DFT results

trigonal ordered Cd0.5Mg0.5S0.5Se0.5 in P3m1, No. 156 | PET-OMat-S+D3(BJ) (machine-learned potential) | wavenumber of the lowest-lying optical phonon at the Brillouin zone centre (negative if imaginary): 46.51 cm-1
monoclinic ordered W0.75Mo0.25Se1.75Te0.25 in Cm, No. 8, +3.38% [001]/[010] shear strain | GFN1-xTB (tight binding) | direction-averaged hole mass mh (harmonic mean): 0.990 m₀ | ΔE vs. the undeformed cell: 5.064 meV/atom | tangential stress: 2.521 GPa
monoclinic NiPZr2 in P2_1/m, No. 11, under biaxial strain of +2.4% in the (001) plane | MACE-MPA-0 (machine-learned potential) | cell volume per atom: 17 A^3/atom
CdZnSn2O6 in R3, -0.8% biaxial strain in the (0001) plane | PBE | electron effective mass: 0.17 m₀
paraelectric lithium niobate, under biaxial strain of +3% in the (0001) plane | PBEsol | lattice strain Δd/d0 of the (0001) planes: -2.039 %
orthorhombic tellurium dioxide in P2_12_12_1, No. 19 | PBEsol | unit-cell edge length a: 4.259 angstrom | length of lattice vector b: 4.931 angstrom | c: 8.533 angstrom | mass density: 5.916 g/cc | minimum distance from Te to any other atom: 1.876 angstrom [expt.: a = 4.351, b = 4.898, c = 8.576 Å (diffraction, on the paper's own axes); TeO2 (phase not stated): density 5.91 g/cm³ (one of two forms listed, form not named)]
tetragonal Co2Fe5Ni2Pd in P4/mmm, No. 123 | vdW-DF-cx | net magnetization: 1.9 μB per atom
hexagonal ordered ScGa0.5Al0.5O3 in P-6m2, No. 187 | MACE-MPA-0 (machine-learned potential) | G_Hill: 88.96 GPa | Hill-averaged Young's modulus: 228.4 GPa | elastic stiffness c11: 290.6 GPa | elastic stiffness c12: 135.5 GPa | elastic stiffness c13: 125.6 GPa | elastic stiffness c33: 241.0 GPa
rhombohedral ordered Cd0.5Zn0.5Te0.5Se0.5 in R3m, No. 160 | PBEsol | cell volume per atom: 28 A^3/atom
B2 HfRu | PBEsol | elastic stiffness c44: 86.40 GPa | VRH Poisson's ratio: 0.290 | aggregate compressional wave velocity VP: 5.025 km/s | polycrystalline transverse sound velocity: 2.732 km/s | Debye temperature from elastic wave velocities: 356.1 K
tetragonal Bi2OSr4 in I4/mmm, No. 139 | SevenNet-l3i5 (machine-learned potential) | wavenumber of the lowest-lying optical phonon at the Brillouin zone centre (negative if imaginary): -115.4 cm-1
Co3GaN in Pm-3m | LAK (remark: doubtful) | cell volume per atom: 11 A^3/atom